With DFT-PBEsol, we obtain for PbCo2Fe [Fm-3m] (remark: without LO-TO splitting) a top zone-centre optical mode of 203 cm-1. Calculations on GaSn2O [R3m] with DFT-r2SCAN (remark: without LO-TO splitting) yield a top zone-centre optical mode of 392 cm-1. Calculations on Ni2CuAl [P4/mmm] with HSE03 (remark: without LO-TO splitting) yield a top zone-centre optical mode of 311 cm-1. Calculations on barium metatantalate [P-31m] (under biaxial strain of +1.6% in the (0001) plane) with DFT-PBEsol (remark: without LO-TO splitting) yield a top zone-centre optical mode of 744 cm-1. Calculations on CaBi2O6 [P-31m] (-0.5% biaxial strain in the (0001) plane) with DFT-r2SCAN (remark: without LO-TO splitting) yield a top zone-centre optical mode of 582 cm-1. Calculations on W4SnS3Se7 [P3m1] with GFN1-xTB (tight binding) (remark: without LO-TO splitting) yield a top zone-centre optical mode of 357 cm-1. Calculations on wurtzite beryllium sulfide ((11-20) in-plane biaxial strain of +1.5%, no out-of-plane cell relaxation) with DFT-PBEsol (remark: without LO-TO splitting) yield a top zone-centre optical mode of 588 cm-1. With DFT-PBEsol, we obtain for Zn6SeSTe4 [I222] (under biaxial strain of -1.6% in the (010) plane) (remark: without LO-TO splitting) a top zone-centre optical mode of 282 cm-1. With PET-OMAD-S (machine-learned potential), we obtain for Sn2SeTe [R-3m] (remark: without LO-TO splitting) a top zone-centre optical mode of 143 cm-1. With PET-OMAD-S (machine-learned potential), we obtain for HgBe3S3Se [R3m] (remark: without LO-TO splitting) a top zone-centre optical mode of 638 cm-1. Calculations on ZnCrNb2 [P4/mmm] with DFT-HSE06 (remark: without LO-TO splitting) yield a top zone-centre optical mode of 263 cm-1. With DFT-PBEsol, we obtain for AlCu6Ge [P-6m2] (remark: without LO-TO splitting) a top zone-centre optical mode of 306 cm-1. Calculations on scheelite-type calcium molybdate (uniaxial strain ε = +1.5% along [110]) with DFT-r2SCAN (remark: without LO-TO splitting) yield a top zone-centre optical mode of 893 cm-1. Experiment gives unstrained CaMoO4 (I41/a) a highest zone-centre phonon of 877 cm⁻¹ (Raman spectroscopy). With r2SCAN+D3(BJ), we obtain for carbon subsulfide [Cmce] (at p = 2 GPa) (remark: without LO-TO splitting) a top zone-centre optical mode of 2199 cm-1. Calculations on GaIn2Ag3Te6 [C2] with DFT-r2SCAN (remark: without LO-TO splitting) yield a top zone-centre optical mode of 202 cm-1. Calculations on ZnMg2I6 [C2/m] (fixed Mg2CdI6 cell) with HSE06+D3 (remark: without LO-TO splitting) yield a top zone-centre optical mode of 245 cm-1. Calculations on YBa2SbO6 [R-3] with SevenNet-l3i5+D3(BJ) (machine-learned potential) (remark: without LO-TO splitting) yield a top zone-centre optical mode of 747 cm-1. With DFT-PBEsol, we obtain for Ga2Pt3Mn [P-3m1] (remark: not the ground state; without LO-TO splitting) a top zone-centre optical mode of 227 cm-1. Calculations on Zn3Hg3Se4Te2 [Cm] (at p = 0.5 GPa) with PET-OMat-S+D3(BJ) (machine-learned potential) (remark: without LO-TO splitting) yield a top zone-centre optical mode of 211 cm-1. Calculations on Cr6PdPtN2 [Fm-3m] (+4.5% shear strain between [001] and [110]) with SevenNet-l3i5 (machine-learned potential) (remark: without LO-TO splitting) yield a top zone-centre optical mode of 567 cm-1. Calculations on Mo4WTa [Cmmm] with EAM (force field) (remark: without LO-TO splitting) yield a top zone-centre optical mode of 270 cm-1. Calculations on CaZn2Ga2N4 [Cm] with DFT-PBEsol (remark: without LO-TO splitting) yield a top zone-centre optical mode of 727 cm-1. Calculations on CuIrHf [Cmcm] with DFT-PBEsol (remark: without LO-TO splitting) yield a top zone-centre optical mode of 240 cm-1. With DFT-HSE06, we obtain for Y2N [R-3m] (remark: without LO-TO splitting) a top zone-centre optical mode of 387 cm-1.